{"formula": "BaMgSnAs2", "sg": "Cmc21", "case": "(100) slab, 9.1 Å thick", "xc": "PBEsol", "conduction band minimum below the vacuum level [eV]": 2.75}
{"formula": "Li3NbO4", "sg": "I4/mmm", "case": "(100) surface, 8.2 Å film", "xc": "HISS+SOC", "conduction band minimum below the vacuum level [eV]": 2.62}
{"formula": "YMoN3", "sg": "P21/m", "case": "(010) slab, 5.4 Å thick", "xc": "LDA", "conduction band minimum below the vacuum level [eV]": 3.20}
{"formula": "Cd2ZnSe3", "sg": "P31m", "case": "(10-10) slab, 18.8 Å thick", "xc": "PBEsol", "conduction band minimum below the vacuum level [eV]": 4.52}
{"formula": "LaAgF4", "sg": "P4/mmm", "case": "(101) slab, 6.6 Å thick", "xc": "PBEsol", "conduction band minimum below the vacuum level [eV]": 3.29}
{"formula": "SnGeBi4Te8", "case": "two-dimensional structure", "xc": "LDA", "conduction band minimum below the vacuum level [eV]": 4.51}
{"formula": "CsOsNO3", "sg": "Pnma", "case": "(010) surface, 3.6 Å film", "xc": "HISS+SOC", "conduction band minimum below the vacuum level [eV]": 3.16}
{"formula": "PdNi4S8", "sg": "F-43m", "case": "(001) slab, 4.7 Å thick", "xc": "WC", "conduction band minimum below the vacuum level [eV]": 5.21}
{"formula": "FrSnAs", "sg": "P63mc", "case": "(10-10) slab, 3.7 Å thick", "xc": "HSE06", "conduction band minimum below the vacuum level [eV]": 2.82}
{"formula": "GeSe (germanium monoselenide)", "sg": "R-3m", "case": "two-dimensional structure, 2 monolayers", "xc": "WC", "conduction band minimum below the vacuum level [eV]": 4.13, "experiment": "GeSe (Pnma): electron affinity = 4.27 eV (ionisation energy less the band gap)"}
{"formula": "CsIBr2 (cesium dibromoiodide)", "sg": "R-3m", "case": "(11-20) slab, 12.8 Å thick", "xc": "r2SCAN+SOC", "conduction band minimum below the vacuum level [eV]": 3.87}
{"formula": "Mo2Se3Te", "case": "two-dimensional structure", "xc": "MS-PBEl", "remark": "doubtful", "conduction band minimum below the vacuum level [eV]": 4.07}
{"formula": "AgInSeTe", "sg": "Cc", "case": "(010) slab, 8.8 Å thick", "xc": "HSE06", "conduction band minimum below the vacuum level [eV]": 4.08}
{"formula": "Sn5GeSe6", "sg": "C2/m", "case": "(010) slab, 12.5 Å thick", "xc": "HSE06", "conduction band minimum below the vacuum level [eV]": 3.68}
{"formula": "SrCaTi2O6", "sg": "I-42m", "case": "(100) slab, 5.4 Å thick", "xc": "r2SCAN", "conduction band minimum below the vacuum level [eV]": 2.21}
{"formula": "WMoS3Se", "sg": "Cm", "case": "two-dimensional structure, 2 monolayers", "xc": "r2SCAN+D3(BJ)-ATM", "remark": "doubtful", "conduction band minimum below the vacuum level [eV]": 4.77}
{"formula": "SrHOI", "sg": "P63mc", "case": "(11-20) slab, 10.5 Å thick", "xc": "HISS", "conduction band minimum below the vacuum level [eV]": 1.64}
{"formula": "LuNbO4 (lutetium niobate)", "sg": "C2/m", "case": "(001) slab, 13.5 Å thick", "xc": "HSE12", "conduction band minimum below the vacuum level [eV]": 3.47}
{"formula": "Cu2InAlSe4", "sg": "I-42m", "case": "(100) slab, 11.3 Å thick", "xc": "r2SCAN", "conduction band minimum below the vacuum level [eV]": 4.22}
{"formula": "KCl3 (potassium trichloride)", "sg": "P-1", "case": "(001) slab, 15.2 Å thick", "xc": "LDA", "conduction band minimum below the vacuum level [eV]": 4.98}
{"formula": "BaCrO4 (barium chromate)", "sg": "I41/amd", "case": "(110) slab, 8.3 Å thick", "xc": "PBEsol", "conduction band minimum below the vacuum level [eV]": 4.37}
{"formula": "SnPt3S8", "sg": "P2/m", "case": "two-dimensional structure, 1 ML", "xc": "HSE12s", "conduction band minimum below the vacuum level [eV]": 4.51}
{"formula": "SnAu2F8", "case": "sheet", "xc": "PBEsol", "conduction band minimum below the vacuum level [eV]": 7.11}
{"formula": "CsNaPH", "sg": "P3m1", "case": "(11-20) slab, 20.3 Å thick", "xc": "PBEsol", "conduction band minimum below the vacuum level [eV]": 2.05}
{"formula": "In2Ga3As2Sb3", "sg": "Imm2", "case": "(100) surface, 8.6 Å film", "xc": "HSE06", "conduction band minimum below the vacuum level [eV]": 3.90}
{"formula": "KAu3Sn3", "sg": "Pmmn", "case": "(100) slab, 4.7 Å thick", "xc": "HSE06", "conduction band minimum below the vacuum level [eV]": 3.39}
{"formula": "ScInSb6Se8Te4", "case": "two-dimensional structure", "xc": "revTPSS", "remark": "doubtful", "conduction band minimum below the vacuum level [eV]": 5.09}
{"formula": "Sr2Au2PAs", "sg": "P-6m2", "case": "(11-20) surface, 8.8 Å film", "xc": "optB88-vdW", "conduction band minimum below the vacuum level [eV]": 3.53}
{"formula": "Rb2HfCl6 (rubidium hafnium chloride)", "case": "(10-11)-oriented film, film thickness ~12 Å, {111}-oriented with respect to the parent cubic axes, Tl in place of the outermost Rb", "xc": "r2SCAN", "conduction band minimum below the vacuum level [eV]": 3.27}
{"formula": "Sn2HfF8", "case": "neutral fluorine monovacancy (site 3 of 3) in a sheet, supercell of 33 atoms", "xc": "HISS", "remark": "doubtful", "conduction band minimum below the vacuum level [eV]": 3.00}
{"formula": "BaVAsO6", "sg": "P312", "case": "(11-20) slab, 10.0 Å thick", "xc": "SCAN", "conduction band minimum below the vacuum level [eV]": 5.00}
{"formula": "CdHgS2", "sg": "Pna21", "case": "(100) slab, 7.2 Å thick", "xc": "sX-LDA", "conduction band minimum below the vacuum level [eV]": 4.59}